Computed values

crystal & symmetry & method & result & observed \\
\hline
BaCdTi$_{2}$O$_{6}$ & Pmc2$_{1}$ & hybrid DFT (HSE06) & calculated band gap 4.13 eV & - \\
BaIn2Te4 & I422 & DFT (r2SCAN) & D$_{calc}$ 5.39 g/cm3; E$_{hull}$ (compound itself excluded from the hull) 14 meV atom⁻¹; atomization energy per atom 3.24 eV atom⁻¹ & - \\
ScSiTe$_{3}$ & R$\bar{3}$ & r2SCAN+rVV10 & V/N 30.5 Å^3/atom & - \\
Ta$_{3}$Te$_{2}$ & I4/mmm & DFT (LDA) & net magnetization 0.00 μB/atom & - \\
BaSiS$_{3}$ & P$\bar{1}$ & DFT (r2SCAN) & V/N 27.4 Å^3/atom & - \\
Ba2ZnF6 & Fm-3m & HSE06, of the electrons alone, at long wavelengths & birefringence 0.000; optical refractive index 1.550 & - \\
ZnGa$_{3}$ & Pm$\bar{3}$m & DFT (r2SCAN) & D$_{calc}$ 6.75 g/cm3; E$_{hull}$ (compound itself excluded from the hull) 133 meV atom⁻¹; Fermi-level density of states 0.29 per eV per atom & - \\
Cs2AlBS4 & C2 & DFT (r2SCAN) & ε$_{elec}$ from r2SCAN 3.49 & - \\
Ti2NbB4 & Pmm2 & DFT (r2SCAN) & phonon-limited resistivity at 300 K along the most conductive direction (r2SCAN) 8.96 μΩ cm; resistivity anisotropy ρ$_{max}$/ρ$_{min}$ (r2SCAN) 1.6; phonon contribution to the resistivity at 77 K (Ziman formula, r2SCAN meta-GGA) 0.38 μΩ cm; phonon-limited temperature coefficient of resistivity α (r2SCAN, 300 K) 0.518 % per K; τ$_{Drude}$ (300 K, r2SCAN) 28.8 fs; Drude plasma frequency calculated with r2SCAN 3.99 eV & - \\
LiBaBi & P$\bar{6}$m2 & r2SCAN+rVV10 & conduction-band effective mass 0.20 m_e & - \\
RbZn$_{2}$Sb$_{2}$ & I4/mmm & DFT (r2SCAN) & D$_{calc}$ 5.27 g/cm3; E$_{hull}$ (compound itself excluded from the hull) -3 meV atom⁻¹; atomization energy per atom 2.10 eV atom⁻¹; Fermi-level density of states 0.21 per eV per atom & - \\
ottemannite Sn$_{2}$S$_{3}$ & Pnma & HSE06+D3 & V/N 22.3 Å^3/atom & volume = 23.34 Å³/atom (diffraction) \\